Formula & Space group & Case & Method & Remark & Result & expt. \\
\hline
W₃SnS₈ & Imm2 & - & optB86b-vdW & - & electronic density of states near the Fermi level (within about 0.4 eV) 0.198 states/eV per atom & - \\
VSn₃S₆Se₂ & P2/m & +1.6% (001) biaxial strain & LDA & - & electronic density of states near the Fermi level (within about 0.4 eV) 0.394 states/eV per atom; spin polarization ratio near the Fermi energy 40.33 %; maximum atom-resolved spin moment 0.866 μB & - \\
NbW3S7Se & Pm & +0.75% uniaxial strain along [010] & GFN1-xTB (tight binding) & - & electronic density of states near the Fermi level (within about 0.4 eV) 0.327 states/eV per atom; E(ε) − E(0) 0.534 meV atom⁻¹; uniaxial normal stress (compression negative) 1.189 GPa & - \\
NiCr₂S₄ & Fd-3m & - & PBEsol & doubtful & electronic density of states near the Fermi level (within about 0.4 eV) 0.511 states/eV per atom; spin polarization ratio near the Fermi energy 60.29 %; maximum atom-resolved spin moment 2.466 μB & NiCr2S4 (monoclinic, C2/m): ordered moment = 2 μB (for Cr, neutron diffraction) \\
La₂IrIn₈ & P4/mmm & +3.6% equibiaxial strain in (001), other strain components zero & r2SCAN & - & electronic density of states near the Fermi level (within about 0.4 eV) 0.424 states/eV per atom; E(ε) − E(0) 29.81 meV atom⁻¹; direction-averaged in-plane stress σ_ip (positive for tension) 4.795 GPa & - \\
La₂Ag₃Pd₃Al₄ & Amm2 & - & r2SCAN & - & electronic density of states near the Fermi level (within about 0.4 eV) 0.495 states/eV per atom & - \\
PdRuOs₄ & Cmme & - & PBE & - & electronic density of states near the Fermi level (within about 0.4 eV) 1.421 states/eV per atom; spin polarization ratio near the Fermi energy 3.67 %; maximum atom-resolved spin moment 0.644 μB & - \\
Li₄MnCo₃O₈ & R-3m & -3% (0001) biaxial strain & PBE & doubtful & electronic density of states near the Fermi level (within about 0.4 eV) 0.274 states/eV per atom & - \\
orthorhombic LaVO₃ & - & +0.5% (001) biaxial strain & PBEsol & - & electronic density of states near the Fermi level (within about 0.4 eV) 0.492 states/eV per atom; spin polarization ratio near the Fermi energy 96.35 %; maximum atom-resolved spin moment 1.718 μB & unstrained LaVO3 (distorted perovskite, Pnma): ordered moment = 1.3 μB (for V, neutron scattering) \\
HfWTi2O8 & Pmmm & - & PBE & doubtful & electronic density of states near the Fermi level (within about 0.4 eV) 0.409 states/eV per atom; spin polarization ratio near the Fermi energy 36.57 % & - \\
Hf₂NbTiO₈ & P-42m & -1.5% (001) biaxial strain & LDA & doubtful & electronic density of states near the Fermi level (within about 0.4 eV) 0.380 states/eV per atom & - \\
Al₃B₃N₄P₂ & Amm2 & - & r²SCAN+D3(BJ) & - & electronic density of states near the Fermi level (within about 0.4 eV) 0.130 states/eV per atom & - \\
ThCr2Si2-type BaCo2As2 & I4/mmm & no spin & PBE & doubtful & electronic density of states near the Fermi level (within about 0.4 eV) 0.861 states/eV per atom & - \\
Pb6O & P-31c & -1% biaxial strain in the (0001) plane & PBEsol & - & electronic density of states near the Fermi level (within about 0.4 eV) 0.445 states/eV per atom; direction-averaged in-plane stress σ_ip (positive for tension) -0.562 GPa & - \\
CsCr₂O₆ & Fd-3m & at the lattice parameters of CsMo₂O₆ & PBE & - & electronic density of states near the Fermi level (within about 0.4 eV) 0.466 states/eV per atom; spin polarization ratio near the Fermi energy 84.27 %; maximum atom-resolved spin moment 0.727 μB & - \\
NbWMo₂S₈ & Pmm2 & -3% axial strain in the [100] direction & PBE & doubtful & electronic density of states near the Fermi level (within about 0.4 eV) 0.234 states/eV per atom & - \\